Calculated properties

Measurements on PdCu (Pm-3m) find a volume of 13.34 Å³/atom (diffraction).
Q: What does MS2 give for B2 PdCu (Pm-3m)?
A: The volume per atom is 13.0 Å³/atom.

Task: estimate the SevenNet-l3i5 (machine-learned potential) result for PbSnS2 (R-3m).
Answer: volume per atom 26.0 Å³/atom

Task: estimate the DFT (PBEsol) result for ZrSnPt2S8 (C2/m).
Answer: calculated bandgap 0.42 eV

Experimentally, Tl3AsS3 (R3m) at ambient pressure has a volume of 26.41 Å³/atom (diffraction).
Task: estimate the r2SCAN meta-GGA result for ellisite (Tl3AsS3) (R3m) (at 4 GPa).
Answer: volume per atom 24.3 Å³/atom

Task: estimate the DFT (PBE) result for FePtB2 (Imma).
Answer: near-Fermi-level density of states (DOS, window half-width ≈ 0.2 eV) 0.531 states/eV per atom, spin polarisation near the Fermi level -50.86 % and maximum local spin moment 0.775 μ_B

Q: What does DFT (PBEsol) give for a sheet of TiVO4 (+0.75% uniaxial strain in its plane, at right angles to a shortest lattice vector)?
A: The E_vac − E_F is 6.25 eV.

Q: What does PBEsol+D3(BJ) give for La2MgSnO6 (P4/mmm) (remark: doubtful: it includes the strain energy of another functional's geometry)?
A: The formation energy from the elements is -2.82 eV per atom.

Task: estimate the r2SCAN+rVV10 result for TiGe3O8 (C2/m) (+2% biaxial strain in the (010) plane, other dimensions held).
Answer: electron effective mass m* 1.26 m_e